Computed values

compound  space group  theory  result  measured
Rb₃Au₃Sb₂ (rubidium gold antimonide)  No. 166  r2SCAN, of the electrons alone, at long wavelengths  birefringence 0.275; refractive index 2.839  -
lithium gallate  No. 33  HSE06  volume 11 Å³ per atom  volume 10.75 Å³/atom (diffraction)
Hg2AuTaF6  P-31m  r2SCAN+rVV10  formation energy -2.4 eV per atom  -
rock-salt cesium hydride  -  DD-r2SCANH with spin-orbit coupling  calculated band gap 4.6 eV  band gap 4.4 eV (at zero pressure)
LiMoO₃ (lithium molybdenum oxide)  No. 62  PBEsol  volume 10 Å³ per atom  -
MgInBr₃ (magnesium indium bromide)  No. 63  r2SCAN+rVV10 with independent particles and HSE06's gap, at long wavelengths  long-wave birefringence by independent particles 0.017; long-wave refractive index by independent particles 2.11  -
lithium hydroxide  No. 129  DD-r2SCANH  excess of the least direct gap over the band gap by DD-r2SCANH 0.00 eV  -
CsBi3S5  Pnma  r2SCAN+rVV10  formation energy -0.7 eV per atom  -
cubic cesium germanium trichloride  -  r2SCAN+rVV10  net magnetic moment 0.0 μB per atom  -
NaReN₃ (sodium rhenium nitride)  No. 1  PBEsol  density 6.08 g/cm³  -
SrZrN₂ (strontium zirconium nitride)  No. 129  HSE06  calculated band gap 2.3 eV  -
K₃ReO₂(CN)₄  No. 2  r2SCAN+rVV10  density 2.81 g/cm³; cohesive energy 5.39 eV/atom  -